Simulation summary

PET-OMat-S (machine-learned potential) run on CaIr2BP (space group I4mm, tetragonal) (remark: without LO-TO splitting) finished: highest optical phonon frequency at Γ = 472 cm-1
r²SCAN run on Ba2LaNbO6 (space group C2/m, monoclinic), +1% uniaxial strain along [010] finished: min. optical phonon freq. at Γ (imag. as negative) = 53.34 cm-1, orientationally averaged electronic relative permittivity εr,∞ = 4.483, mean long-wavelength refractive index = 2.117
OFR2 run on KSrTi2O6 (space group P4/mmm, tetragonal) finished: volume per atom = 12 Å^3/atom
MACE-MPA-0+D3(BJ) (machine-learned potential) run on R-niobium pentoxide (space group C2/m, monoclinic), -2% uniaxial strain along [010] finished: volume per atom = 14 Å^3/atom [experiment: unstrained Nb2O5 (C2/m): volume = 14.64 Å³/atom (diffraction)]
r²SCAN run on Y4SeS5 (space group Cm) finished: me* = 0.45 mₑ
MS1 run on indium monotelluride (space group Fm-3m, cubic), +3% shear strain between [001] and [110] finished: N(E) within ~0.2 eV of EF = 0.456 states/eV per atom, average Fermi velocity = 10.19 10⁵ m/s, E_strain = 1.639 meV/atom, shear component of the stress tensor = 0.519 GPa
r²SCAN run on Pd4NiAu (space group P4/mmm, tetragonal) (remark: without LO-TO splitting) finished: highest optical phonon frequency at Γ = 233 cm-1
r2SCAN+D3(BJ)-ATM run on KSrRhH6 (space group F-43m, cubic), +3% biaxial strain in the (110) plane finished: computed bandgap = 3.3 eV
PET-OMAD-S (machine-learned potential) run on BaAl4 (space group I4/mmm, tetragonal) (remark: without LO-TO splitting) finished: highest optical phonon frequency at Γ = 324 cm-1
rVV10 run on MgTaI4 (space group R-3m, rhombohedral) finished: heat of formation = -0.7 eV atom⁻¹
HISS run on ZrRu2Sn (space group Fm-3m, cubic), -0.5% biaxial strain in the (001) plane finished: E_strain = 1.160 meV/atom, mean biaxial stress (tension positive) = -2.331 GPa
PBEsol run on PtIr2Cu3 (space group P-6m2, hexagonal) finished: elastic stiffness coefficient c33 = 376.4 GPa, elastic stiffness coefficient c44 = 57.08 GPa, VRH Poisson's ratio = 0.342, longitudinal sound speed in the polycrystalline material = 4.793 km/s, aggregate shear-wave velocity VS = 2.349 km/s, Debye temperature from elastic wave velocities = 332.6 K